In experiments on Ga0.2Al0.8Sb (alloy, F-43m), the band gap is 1.49 eV (300 K, cast ingot, p-type 8.6e17 to 2.8e18 cm-3, optical).
Q: What does PBE give for ordered Ga0.2Al0.8Sb [No. 160] ((0001) biaxial strain, ε = -0.75%)?
A: The computed bandgap energy is 0.60 eV.

Q: What does optB86b-vdW give for ordered Sn0.5Ge0.5Se0.5Te0.5 [No. 160] ((0001) biaxial strain, ε = -3%)?
A: The computed bandgap energy is 0.00 eV.

Experiment gives unstrained AlPO4 (phase not stated) an optical gap of 8.1 eV.
Task: estimate the HSE06@PBE result for berlinite AlPO4 [P3221] (+6.75% shear strain between [0001] and [11-20]).
Answer: computed bandgap energy 7.32 eV

Task: estimate the PBE result for the sodium lithium silver sulfide Na6LiAgS4 [No. 12] (under biaxial strain of +2% in the (010) plane, other dimensions fixed).
Answer: computed bandgap energy 2.43 eV

Task: estimate the PBE0@PBE result for the cesium tin iodide CsSnI3 [No. 127].
Answer: computed bandgap energy 1.74 eV

In experiments on unstrained InSe (R3m), the band gap is 1.26 eV (300 K, Photoluminescence).
Q: What does HSE06@PBE give for γ-InSe [No. 160] (-3% [0001] uniaxial strain) (remark: doubtful: a single step from semilocal orbitals may not be sound here)?
A: The computed bandgap energy is 0.40 eV.

In the lab, SrTiO3 (perovskite, Pm-3m) shows a band gap of 3.25 eV (ellipsometry).
Task: estimate the PBE result for SrTiO3 [P4mm].
Answer: computed bandgap energy 1.88 eV

Q: What does rev-vdW-DF2 give for the Ru-Co-Sn compound RuCoSn8 [No. 120]?
A: The computed bandgap energy is 0.00 eV.